DFT results

the Fe-In compound Fe3In in Pm-3n, no. 223 was studied in r2SCAN, where its crystallographic density Dx equals 8.301 g/cc, its mean nearest-neighbour distance equals 2.488 Å, its length of lattice vector a equals 4.834 Å and its mean distance d_avg of the 12 nearest atoms from the In site equals 2.702 Å. Within r2SCAN, sigma-Ni2P2O7 in P2_1/c, no. 14 (remark: not the ground state) is found to have a crystallographic density Dx of 4.277 g/cc, a mean nearest-neighbour distance of 1.616 Å, a length of lattice vector a of 4.458 Å, a b-axis lattice constant of 9.862 Å, a cell parameter along the c axis of 5.188 Å and an interaxial angle β in the conventional cell of 97.32 °. Experiment gives Ni2P2O7 (P21/c) a = 4.475, c = 5.212 Å (diffraction, on the paper's own axes). Experiment gives Ni2P2O7 (β, C2/m) a density of 4.1698 g/cm³ (single crystal, 853 K, X-ray density, high-temperature Weissenberg X-ray). Within r2SCAN, In2BSbAs2 in Imm2, no. 44 is found to have a crystallographic density Dx of 5.679 g/cc, a mean nearest-neighbour distance of 2.460 Å, a length of lattice vector a of 4.038 Å, a b-axis lattice constant of 4.071 Å, a cell parameter along the c axis of 18.22 Å and a mean distance d_avg of the 2 nearest atoms from the Sb site of 2.372 Å. La2Ti2O5Se2 in I4/mmm was studied in r2SCAN, where its crystallographic density Dx equals 5.399 g/cc, its mean nearest-neighbour distance equals 2.224 Å, its length of lattice vector a equals 3.929 Å, its cell parameter along the c axis equals 24.36 Å and its mean distance d_avg of the 5 nearest atoms from the Ti site equals 1.964 Å. BeHgZn8Se6Te4 in C2, no. 5 was studied in HSE06, where its crystallographic density Dx equals 5.653 g/cc, its mean nearest-neighbour distance equals 2.477 Å, its length of lattice vector a equals 5.887 Å, its b-axis lattice constant equals 29.11 Å, its cell parameter along the c axis equals 5.886 Å and its interaxial angle β in the conventional cell equals 90.18 °. scandium indium aluminum nitride (Sc2In2AlN5) in R3m, no. 160 (R3m order with 12% unlike pairs) was studied in r2SCAN, where its crystallographic density Dx equals 6.114 g/cc, its mean nearest-neighbour distance equals 2.223 Å, its length of lattice vector a equals 3.184 Å and its cell parameter along the c axis equals 77.33 Å. potassium silver platinum fluoride (KAgPtF6) in P312, no. 149 was studied in r2SCAN, where its crystallographic density Dx equals 4.819 g/cc, its mean nearest-neighbour distance equals 2.087 Å, its length of lattice vector a equals 6.010 Å, its cell parameter along the c axis equals 5.025 Å and its mean distance d_avg of the 6 nearest atoms from the K site equals 2.652 Å. CsAg3F6 in Cmmm was studied in r2SCAN, where its crystallographic density Dx equals 5.418 g/cc, its mean nearest-neighbour distance equals 2.200 Å, its length of lattice vector a equals 8.184 Å, its b-axis lattice constant equals 11.75 Å and its mean distance d_avg of the 8 nearest atoms from the Cs site equals 2.980 Å.